{"formula": "AgSbS₂ (silver antimony sulfide)", "sg": "P2/c", "case": "(100) face, thickness t = 9.8 Å", "xc": "HSE12", "calculated E_g (direct) [eV]": 2.110, "observed": "bulk AgSbS2 (miargyrite, monoclinic, Cc): band gap = 1.72 eV (powder, diffuse reflectance spectroscopy)"}
{"formula": "Ra₂ZrO₄(001) slab", "sg": "I4/mmm", "case": "thickness t = 13.8 Å", "xc": "DFT-HSE06", "calculated E_g (direct) [eV]": 3.712}